First-principles data

Within HSE06, Ga2InP2As in Pmm2 is found to have a calculated energy gap of 1.5 eV.
Within HSE06, Y2Ag2SeSTe2 in Cm, #8 is found to have a calculated energy gap of 2.4 eV.
TaRhSi in Pnma, #62 was studied in HSE06, where its calculated energy gap equals 0.0 eV.
Within HSE06, a Ta2Pd(010) slab in Fmmm, #69 (slab thickness = 12.8 Å) is found to have a calculated energy gap of 0.0 eV.
a La3CoAl3Si2(10-10) slab in P-62m, #189 (slab thickness = 18.4 Å) was studied in HSE06, where its calculated energy gap equals 0.0 eV.
V5Mn6Ge in Cmmm, #65 was studied in PBEsol, where its calculated energy gap equals 0.0 eV.
Within r2SCAN, a ZrMoGe(100) slab in Pnma, #62 (slab thickness = 3.5 Å) is found to have a calculated energy gap of 0.0 eV.
The (001) surface of Li2SnF6 in P42/mnm (13.8 Å film) was studied in LDA, where its calculated energy gap equals 4.9 eV.
Within LDA, a BaFe2Se4(100) slab in I4/m, #87 (slab thickness = 11.5 Å) is found to have a calculated energy gap of 0.0 eV.
Within v2-sregTM, a HgAsP(11-20) slab in R3m, #160 (slab thickness = 5.2 Å) is found to have a calculated energy gap of 0.9 eV.
Zr6In4AlGa in I4/mmm was studied in HSE06, where its calculated energy gap equals 0.0 eV.
ordered Mn3Si0.75Ge0.25 in Pm-3m, #221 was studied in HSE06, where its calculated energy gap equals 0.0 eV.
Within HSE06, a CsTl2NbTe4(100) slab in I-42m, #121 (slab thickness = 16.4 Å) is found to have a calculated energy gap of 1.9 eV.
Within r2SCAN, YTaN2 in R-3m, #166 is found to have a calculated energy gap of 0.0 eV.
The (010) surface of Zr4Zn2S in C2/m (9.4 Å film) was studied in HSE06, where its calculated energy gap equals 0.0 eV.
Within r2SCAN, SrGe2Sb2 in C2/m, #12 is found to have a calculated energy gap of 0.0 eV.
LaIrAl3 in I4mm was studied in vdW-DF-C09, where its calculated energy gap equals 0.0 eV.
a SrBiO2Br(010) slab in P2_1/m, #11 (slab thickness = 8.5 Å) was studied in TASK, where its calculated energy gap equals 4.5 eV.
Mg2Cd3SeTe4 in R3m was studied in PBEsol, where its calculated energy gap equals 0.6 eV.
Sr4AgAu3Bi4 in P-43m was studied in r2SCAN, where its calculated energy gap equals 0.0 eV.
Within LDA, AuHgS in C2/m, #12 is found to have a calculated energy gap of 0.9 eV.
Within PBEsol, the (100) surface of LaIr2Ge2 in P4/nmm (8.5 Å film) is found to have a calculated energy gap of 0.0 eV. Measurements on bulk LaIr2Ge2 (P4/nmm) find a band gap of 0 eV (a metal, no gap).
a Cu2In2Sb(100) slab in C2/m, #12 (slab thickness = 12.8 Å) was studied in HSE06, where its calculated energy gap equals 0.0 eV.
The (010) surface of MgZn4O5 in Immm (6.4 Å film) was studied in r2SCAN, where its calculated energy gap equals 1.7 eV. As measured, Mg0.2Zn0.8O (wurtzite, P63mc) has a band gap of 3.58 eV (film, 300 K, UV-Vis transmittance and reflectance).